Computed values

LuScCu2O2Se2 (P4mm, tetragonal); MACE-MPA-0 (machine-learned potential); lowest q = 0 optical phonon frequency ν_opt (minus sign if imaginary) 16.95 1/cm
Lu2Sc2N2O3 (Cm, monoclinic); r²SCAN; CBM effective mass 1.01 m_e
SrCaCdS3 (C2/c, monoclinic); M08-HX; calculated VBM–CBM gap 5.60 eV
wurtzite beryllia; HSE06; calculated lowest direct band-gap energy E_dir 9.584 eV; vs experimental value: band gap = 10.6 eV
VTi2Se6 (R-3); r2SCAN+D3(BJ); mass per unit volume 5.407 g/cm3; mean nearest-neighbour distance 2.520 Å; cell parameter a 6.041 Å; lattice parameter c 18.09 Å; average V-site bond length (6 nearest neighbors) 2.516 Å
C3IN (P2_1/m, monoclinic), in the unit cell of C3BrN; PBEsol+D3(BJ) (remark: doubtful: it relaxed to a cell whose proportions differ from the given one's by over 8%; without LO-TO splitting); maximum zone-center phonon frequency (no LO-TO splitting) 2271 1/cm
Mg2SSe (I-42d, tetragonal), (001)-plane biaxial strain: -1%; HSE06; calculated lowest direct band-gap energy E_dir 4.058 eV
Y2ScCu3 (P4/mmm, tetragonal); PET-OMAD-S (machine-learned potential); lowest q = 0 optical phonon frequency ν_opt (minus sign if imaginary) 76.41 1/cm
ilmenite NiTiO3 (R-3), -1.5% uniaxial strain along [0001], other dimensions held; HSE06 (remark: not the ground state); magnetization M 0.40 μB per atom; vs experimental value: unstrained NiTiO3 (R-3): saturation moment per atom = 0.446 μB (in a saturating field, 1.5 K, pulsed-field magnetisation)
BaRh2GeAs (I4mm, tetragonal), (001)-plane biaxial strain: +3%; HSE06; electronic DOS in a window of about ±0.2 eV centered on the Fermi energy 0.418 states/eV per atom; strain energy per atom 17.21 meV atom⁻¹; average in-plane normal stress (+ tensile, − compressive) 4.300 GPa
AlGe2Sb (I-42d, tetragonal); SCAN+rVV10; calculated VBM–CBM gap 0.34 eV
Zn4S2SeTe (I-42m); mBJ; calculated VBM–CBM gap 2.63 eV
YNi2Zn3 (P6/mmm, hexagonal); HISS; electronic DOS in a window of about ±0.2 eV centered on the Fermi energy 0.464 states/eV per atom
Cu7Ga (Fm-3m); r2SCAN+SOC (remark: doubtful: the k-mesh, or the interpolation on it, may be too coarse); electronic DOS in a window of about ±0.2 eV centered on the Fermi energy 0.240 states/eV per atom
AlGaSSe2 (Cm, monoclinic); PET-MAD-S 1.6+D3(BJ) (machine-learned potential); V/N 21.9 A^3/atom
SnSi4C5 (I-4m2, tetragonal); PET-MAD-S 1.6+D3(BJ) (machine-learned potential); compression modulus 197 GPa
FeGaPb (F-43m, cubic); LDA (VWN) (remark: not the ground state); calculated VBM–CBM gap 0.00 eV
AuAlSe2O8 (C2/m); r²SCAN; CBM effective mass 0.63 m_e
Cd2Zn3Se2Te3 (R3m, rhombohedral); Stillinger-Weber (force field); compression modulus 55 GPa
CaRhO6I (P312, trigonal), in the unit cell of BaRhO6I; r²SCAN; calculated lowest direct band-gap energy E_dir 1.819 eV
In2Bi2Se5 (P-3m1, trigonal); rVV10; VRH shear modulus G 18.14 GPa; Hill-averaged Young's modulus 47.68 GPa; elastic stiffness constant C11 73.05 GPa; elastic stiffness constant C12 30.76 GPa; elastic stiffness constant C13 32.06 GPa; elastic stiffness constant C33 53.41 GPa
NaSnAs (P3m1, trigonal); r²SCAN; κ_l,avg (300 K) 2.547 W/(m·K); in-plane (⊥ c) lattice thermal conductivity at room temperature 3.248 W/(m·K); c-axis component of the lattice thermal conductivity tensor at room temperature 1.144 W/(m·K); mean phonon thermal conductivity κ_ph at room temperature, excluding phonon-isotope scattering 2.580 W/(m·K)
SnGeSeTe (R3m, rhombohedral); PBEsol; lowest q = 0 optical phonon frequency ν_opt (minus sign if imaginary) 69.04 1/cm; κ_l,avg (300 K) 2.045 W/(m·K); in-plane (⊥ c) lattice thermal conductivity at room temperature 2.177 W/(m·K); c-axis component of the lattice thermal conductivity tensor at room temperature 1.780 W/(m·K); mean phonon thermal conductivity κ_ph at room temperature, excluding phonon-isotope scattering 2.072 W/(m·K)
YLaRu2Sn2 (P4mm, tetragonal), in the unit cell of CaLaRu2Sn2; LDA; electronic DOS in a window of about ±0.2 eV centered on the Fermi energy 0.743 states/eV per atom